TaTiSi2, (11-20)-cut slab, film thickness ~7 Å, {110}-oriented with respect to the parent cubic axes by PBEsol → WF 4.58 eV
(10-10)-oriented ScAuIn surface in P63/mmc, 4.1 Å thick film by r2SCAN+D3(BJ)-ATM → WF 3.17 eV
(0001)-oriented NbNi3 surface in P63/mmc, 6.4 Å thick film by PBEsol → WF 4.92 eV
(100)-oriented IrGeP surface in Pmn21, 10.1 Å thick film by r2SCAN → WF 4.84 eV
CrIr4, (110)-cut slab, ~8 Å thick ({210} of the parent cubic lattice), outermost Ir replaced by Ni by PBEsol → WF 4.92 eV
(110)-oriented Pt4AgZn5 surface in P4/mmm, 8.0 Å thick film by LDA → WF 4.58 eV
(10-11)-oriented Ti2Cr2C3 surface in R-3m, 12.7 Å thick film by PBEsol → WF 4.47 eV
(101)-oriented V4GaGe surface in P4/mmm, 11.7 Å thick film by PBEsol → WF 3.35 eV
tin diselenide (SnSe2) in R-3m, freestanding sheet, 5L by rVV10 (remark: doubtful) → WF 5.99 eV [observed: SnSe2 (layered, van der Waals, P-3m1): work function 4.9 eV (few layers, doped, (001) face, Kelvin probe force microscopy)]
barium iridate (BaIrO3) in P63mc, (11-20) slab, 11.4 Å thick film by HISS (remark: doubtful) → WF 5.01 eV
(110)-oriented HfAu5Zn4 surface in P4/mmm, 4.4 Å thick film by PBEsol → WF 4.43 eV
TiTaNbIr in F-43m, (110) surface, 13.4 Å film by HSE06 → WF 4.44 eV